DFT results

TaNbCo (Fmmm) by PBEsol -> mean atomic volume 15.1 Å³ per atom
Ga2GeO5 (Pnnm) by MACE-MPA-0 (machine-learned potential) -> mean atomic volume 12.8 Å³ per atom
Nb3Rh7 (C2/m) by PBEsol -> mean atomic volume 14.5 Å³ per atom
Ag12In3Au (Fmm2) by MACE-MPA-0 (machine-learned potential) -> mean atomic volume 18.7 Å³ per atom
InSbTe2 (P21/m) by rVV10 -> mean atomic volume 33.4 Å³ per atom
ordered AlP0.25Sb0.75 (Cm) by r2SCAN -> mean atomic volume 27.1 Å³ per atom
Pt4Ag2Se5S (Cm) by PBEsol -> mean atomic volume 19.6 Å³ per atom
AlB2-type titanium diboride (P6/mmm) by r2SCAN -> mean atomic volume 8.5 Å³ per atom; vs observed: volume 8.55 Å³/atom (diffraction)
KCaSbI6 (P312) by HSE06 -> mean atomic volume 47.1 Å³ per atom
La4PtCu3 (Pmm2) by r2SCAN -> mean atomic volume 25.2 Å³ per atom
ordered Hf0.5Zr0.5NbN2 (P3m1) by r2SCAN+D3(BJ)-ATM -> mean atomic volume 11.1 Å³ per atom
Sr3Mg2Al4 (C2/m) by PET-OMat-S (machine-learned potential) -> mean atomic volume 28.6 Å³ per atom